DFT results

[PET-OMat-S (machine-learned potential)] monoclinic Ni3Pt2Co2 (C2/m): GH = 87.88 GPa, aggregate Young's modulus Y (VRH) = 225.8 GPa, Poisson's ratio (Hill) = 0.285, longitudinal sound velocity vl (polycrystalline) = 4.706 km s⁻¹, speed of sound (shear waves, polycrystal) = 2.581 km s⁻¹, Debye characteristic temperature from elastic data = 371.1 K
[HSE06] rutile TiO2 (P42/mnm): GH = 126.6 GPa, aggregate Young's modulus Y (VRH) = 323.3 GPa, c11 = 302.4 GPa, c12 = 195.2 GPa, c13 = 172.1 GPa, c33 = 541.3 GPa; vs experimental value: shear modulus 111.5 GPa (polycrystal, 298 K, density 4250 kg/m3, read from graph), Young's modulus 283 GPa (rutile, ceramic), C11 269 GPa, C12 176 GPa (rutile, single crystal, 293 K), C13 146 GPa (rutile, 298 K), C33 469.9 GPa (rutile, single crystal)
[r2SCAN+D3(BJ)] rhombohedral Tl2BaO2 (R-3m): GH = 14.84 GPa, aggregate Young's modulus Y (VRH) = 39.24 GPa, c11 = 68.09 GPa, c12 = 43.12 GPa, c13 = 22.99 GPa, c33 = 39.97 GPa
[PET-OMat-S (machine-learned potential)] orthorhombic Na3Sr2CaSb2Bi (Amm2): GH = 20.30 GPa, aggregate Young's modulus Y (VRH) = 49.19 GPa, Poisson's ratio (Hill) = 0.211, longitudinal sound velocity vl (polycrystalline) = 3.607 km s⁻¹, speed of sound (shear waves, polycrystal) = 2.182 km s⁻¹, Debye characteristic temperature from elastic data = 226.4 K